DFT results

## Ba1 Nb1 O6 Sr1 Zr1 [Pmmm]
SevenNet-0 (machine-learned potential) results
bulk modulus: 153 GPa

## ordered AlP0.75As0.25 [Cm]
PET-OMat-S (machine-learned potential) results
bulk modulus: 79 GPa

## hexagonal Li3P [P6_3/mmc]
DFT-PBEsol results
bulk modulus: 41 GPa
expt.: bulk modulus = 30 GPa (hexagonal Na3As-type, powder, 300 K, XRD pressure-volume data)

## Ni1 Si2 [Fm-3m]
DFT-PBEsol results
bulk modulus: 158 GPa

## ScP [P63mc], on the lattice of InP
MACE-MPA-0 (machine-learned potential) results
bulk modulus: 61 GPa

## Ni1 Ru2 Si2 V1 [Pmc2_1]
SevenNet-0 (machine-learned potential) results
bulk modulus: 195 GPa

## wurtzite HgS [P6_3mc], initialized in the wurtzite phase
DFT (r2SCAN) results
bulk modulus: 58 GPa
expt.: HgS (α (cinnabar), P3121): bulk modulus = 19.4 GPa (298 K)

## Ge2ZrSnO6 [P4/mmm]
SevenNet-l3i5 (machine-learned potential) results
bulk modulus: 166 GPa

## Ru [Im-3m]
SevenNet-l3i5 (machine-learned potential) results
remark: doubtful: the cell is unstable against strain in DFT
bulk modulus: 274 GPa
expt.: Ru (P63/mmc): bulk modulus = 320.8 GPa (300 K)

## As1 Cl3 I3 Sb1 [P3]
MACE-MPA-0+D3(BJ) (machine-learned potential) results
bulk modulus: 6 GPa

## Lu1 O3 Y1 [P3m1]
MACE-MPA-0 (machine-learned potential) results
bulk modulus: 155 GPa

## Si2 Ta2 Ti3 W1 [Pm]
MACE-MPA-0 (machine-learned potential) results
bulk modulus: 155 GPa

## orthorhombic GeS [Pnma]
DFT (LDA) results
bulk modulus: 45 GPa
expt.: bulk modulus = 40.7 GPa (alpha-SnS type)

## ordered Zn0.8Hg0.2S [I-4m2]
Stillinger-Weber (force field) results
bulk modulus: 75 GPa

## Hg2 Pb2 S1 Se3 [Pm]
PET-OMat-S (machine-learned potential) results
bulk modulus: 37 GPa

## ordered Al0.5In0.5 [R-3m]
PET-OMat-S (machine-learned potential) results
remark: doubtful: it relaxed to a cell whose proportions differ from the given one's by over 8%
bulk modulus: 46 GPa